DFT results

| compound | space group | system | theory | remark | result |
|---|---|---|---|---|---|
| YFe2Ge2 | I4/mmm | (103) surface | RPBE | - | RPBE adsorption energy of H 0.20 eV; RPBE adsorption energy of OH -0.56 eV; relative adsorption energy Ead(H) − Ead(OH) at the RPBE level 0.76 eV |
| Cu₂MgSiTe₃S | Cm | - | r2SCAN+rVV10 | - | calculated band-gap energy 1.18 eV |
| BeCdSn₂As₄ | I4̄2m | (001) surface plane | r2SCAN+rVV10 | - | surface energy per unit area 0.87 J m-2 |
| Mg₃ZnTe₄ | I4̄2m | (102) surface plane, slab: large | the study of adsorption in HSE06+D4 (starting from r2SCAN's structures) | - | E_ads of CO (HSE06+D4) -0.51 eV |
| PbNbSe₂ | P6₃/mmc | - | r2SCAN+rVV10 | - | shear modulus 23 GPa; elastic modulus (E) 63 GPa |
| KNaBi₂Ti₄O₁₂ | Amm2 | (010) surface plane | r2SCAN | perhaps lowered by a distortion | surface energy per unit area 0.99 J m-2 |
| GeSi2S6 | C2/c | - | G₀W₀@r2SCAN (with r2SCAN's spin-orbit coupling added) | - | calculated minimum direct band gap (G0W0+SOC) 3.34 eV; calculated direct QP gap minus fundamental QP gap (G_0W_0, SOC included) 0.00 eV |
| LaRhS₃ | Pnma | - | r2SCAN+rVV10 | - | minimum swap energy ΔE_swap over pairs of unlike atoms 3.87 eV |
| Tl2ThTe3 | P21/m | - | the study of doping limits (r2SCAN+rVV10, against HSE06's band edges) | - | n-type doping limit below the conduction band minimum 0.15 eV; E_pin(p-type) − E_VBM -0.33 eV |
| MgAl₂SiN₄ | I4̄2m | - | a hybrid's calculation of manganese's light (HSE06 ΔSCF on r2SCAN+U's structure, scaled to measurement) | - | Mn²⁺ emission energy 1.951 eV |
| NiGa₂O₄ | Imma | - | HSE06 | - | net magnetic moment μ 0.00 μB per atom |
| Sb₂TeSe₂ | R3m | - | HSE06 | - | calculated smallest direct gap 0.65 eV |
| SrPd4Si2 | P42/mnm | (221) surface | r2SCAN | - | surface energy per unit area 1.16 J m-2 |
| ScZrP | Pnma | - | r2SCAN | the magnetic order is undecided | net magnetic moment μ 0.05 μB per atom |
| Cu2ZnSiTe2Se2 | C2 | - | r2SCAN+rVV10 | no self-trapped carrier was found | stabilisation energy of the self-trapped hole relative to the delocalised hole 0.00 eV |
| KNaO | P4/nmm | - | r2SCAN | - | r2SCAN electronic dielectric constant 2.90 |
| Ag₈Cd₁₅Al₈SnS₃₂ | I4̄ | - | r2SCANh | - | calculated Eg (with SOC) 1.61 eV; density ρ 4.33 g/cm^3; energy above the convex hull of competing phases 17 meV atom⁻¹ |
| FeNb2O6 | Pbcn | - | r2SCAN | - | density ρ 5.47 g/cm^3; energy above the convex hull of competing phases -19 meV atom⁻¹; cohesive energy (E_coh) 6.43 eV/atom |
| Pu₂Hg₃Bi₃ | Pmmm | - | r2SCAN | - | surface energy for the energetically favored orientation and termination 0.39 J m-2 |
| AgCd₂AlTe₄ | I4̄ | - | HSE06 | - | calculated band-gap energy 1.70 eV |
| In2GeTe4 | I-4 | - | HSE06 | - | calculated smallest direct gap 1.68 eV |
| LaScGe | I4/mmm | - | r2SCAN | - | maximum local magnetic moment 0.26 μB; μ0M 0.15 T; magnitude of the spin polarisation of the Fermi-level density of states 61 %; ferromagnetic stabilization energy relative to the lowest competing magnetic order 8 meV per magnetic atom |
| ZrTaC₂ | R3̄m | - | LDA | - | shear modulus 215 GPa; elastic modulus (E) 522 GPa |
| Sr₅Ge₂N₆ | C2/c | - | the study of doping limits (r2SCAN, against HSE06's band edges) | - | E_pin(p-type) − E_VBM 0.93 eV |